formula & symmetry & case & measured & theory & remark & result \\
\hline
ordered Mg$_{0.25}$Zn$_{0.75}$O & Cc & under biaxial strain of -2% in the (001) plane & - & r2SCAN meta-GGA & - & first-shell O bond distance (max.) 1.986 Å; strain along the (001) plane normal 2.224 % \\
KNbO3 & Amm2 & - & volume 12.94 Å³/atom (diffraction) & optB88-vdW & - & volume per atom 13.2 Å³ per atom \\
Al$_4$TeSe$_2$S & - & 2D slab, in-plane strain: +3%, biaxial & - & GLLB-SC & - & calculated electronic band gap 3.07 eV \\
CdI$_2$ & - & 2D slab, in-plane strain: +0.75%, biaxial & - & HSE06 hybrid DFT & - & electron affinity (EA) 3.46 eV \\
AuCu3-type LaSn$_3$ & - & - & Debye temperature 205 K (calorimetric, experimental value quoted from Bucher et al.) & PET-OMAD-S (machine-learned potential) & - & longitudinal acoustic velocity (polycrystalline average) 3.228 km/s; transverse sound velocity v$_t$ of the polycrystalline aggregate 1.462 km/s; Debye temperature Θ$_D$ from the average sound velocity 164.4 K \\
PbZrO$_3$ & P4mm & - & PbZrO3 (Pbam): volume 14.27 Å³/atom (100 K, diffraction) & r2SCAN meta-GGA & - & volume per atom 14.6 Å³ per atom \\
Pt3PdGeSi3 & Pm & - & - & r2SCAN+rVV10 & doubtful: it includes the strain energy of another functional's geometry & formation energy per atom -0.59 eV atom⁻¹ \\
Cs2ClBr & P4mm & -1.5% biaxial strain in the (001) plane & - & DFT (PBE) & - & volume per atom 38.7 Å³ per atom \\
HfZr3Se8 & C222 & - & - & DFT-LDA & - & formation energy per atom -1.20 eV atom⁻¹ \\
InGaSSe & P3m1 & under biaxial strain of -2.4% in the (0001) plane & - & MACE-MPA-0+D3(BJ) (machine-learned potential) & - & strain energy per atom 9.796 meV per atom; average in-plane stress (tensile positive) -2.629 GPa \\
SnPt3S8 & - & sheet & - & HSEsol & - & E$_{vac}$ − E$_{VBM}$ 6.88 eV \\
Rb$_2$PbCuBr$_6$ & Fm$\bar{3}$m & - & - & PET-OMat-S (machine-learned potential) & - & K$_0$ 25 GPa \\
L21 MnFe$_2$Si & - & - & - & DFT (PBEsol) & doubtful & Hill shear modulus 78.98 GPa; Hill-averaged Young's modulus 215.5 GPa; VRH Poisson's ratio 0.364 \\
Si$_2$GeN$_4$ & P2$_1$/m & [100] axis strained uniaxially by -1% & - & GFN1-xTB (tight binding) & - & directional harmonic mean hole mass ⟨1/m$_h$*⟩⁻¹ 2.089 m_e; strain energy per atom 0.641 meV per atom; uniaxial tensile stress (negative in compression) -1.729 GPa \\
2H-CuInO$_2$ & - & under biaxial strain of -1.2% in the (0001) plane & - & DFT (PBEsol) & doubtful & shortest O nearest-neighbour distance 1.839 Å; first-shell O bond distance (max.) 1.839 Å \\
Si3GeN4SeO & P1 & - & - & revTPSS & doubtful & directional harmonic mean hole mass ⟨1/m$_h$*⟩⁻¹ 1.790 m_e \\
ordered Sn$_{0.5}$Si$_{0.5}$O$_2$ & Pmma & - & - & rigid-ion Morse (force field) & - & lowest optical-branch frequency at the BZ center (negative for an imaginary mode) -85.72 cm⁻¹ \\
NiAs-type MoN & P6$_3$/mmc & - & - & DFT-LDA & - & average band velocity magnitude at E$_F$ 7.133 10⁵ m/s \\
Cd4Te3Se & P-43m & +3.6% shear strain between [001] and [110] & - & PET-OMAD-S (machine-learned potential) & - & strain energy per atom 2.534 meV per atom; shear stress 0.695 GPa \\
CoNi$_6$Cu & P4/mmm & +1.6% [001] uniaxial strain, lateral dimensions fixed & - & MACE-MPA-0 (machine-learned potential) & - & strain energy per atom 2.339 meV per atom; uniaxial tensile stress (negative in compression) 4.181 GPa \\
SnSi$_2$C$_3$ & P3m1 & - & - & DFT (PBEsol) & - & directional harmonic mean hole mass ⟨1/m$_h$*⟩⁻¹ 0.464 m_e \\
SnO$_2$ & Fd$\bar{3}$m & - & SnO2 (rutile, P42/mnm): band gap 3.5 eV & revPBE & - & calculated electronic band gap 1.42 eV \\
CaSn$_2$Pb & P4/mmm & - & - & DFT (PBE) & - & volume per atom 28.4 Å³ per atom \\
ordered Cd$_{0.5}$Zn$_{0.5}$O & P3m1 & - & - & DFT (PBEsol) & - & K$_0$ 117 GPa \\